Simulation summary

* ordered Mg₀.₂₅Cd₀.₅Zn₀.₂₅O (Pm), neutral Mg antisite on the Zn site, supercell size: 32 atoms: HSE06@PBE computed maximum bandgap in the neighbourhood of the Fermi energy 2.097 eV, computed gap between the highest occupied and lowest unoccupied levels 2.097 eV
* ordered Ge₀.₅Si₂.₅N₄ (Pm): PBE+D3(BJ) computed maximum bandgap in the neighbourhood of the Fermi energy 4.132 eV, computed gap between the highest occupied and lowest unoccupied levels 4.132 eV
* GaAl₅AsP₅ (Pmm2), neutral P antisite on the Al site (next to 4 P), supercell size: 24 atoms: DFT (r2SCAN) computed maximum bandgap in the neighbourhood of the Fermi energy 0.719 eV, computed gap between the highest occupied and lowest unoccupied levels 0.000 eV
* Mo₂SBr₂ (Cmcm), Se substitutional on Br (2-fold site), 1/12 substitution: DFT (LDA) computed maximum bandgap in the neighbourhood of the Fermi energy 0.795 eV, computed gap between the highest occupied and lowest unoccupied levels 0.000 eV; vs experimental value: undoped Mo2SBr2 (Cmcm): band gap 1.64 eV (292 K, scanning tunnelling spectroscopy)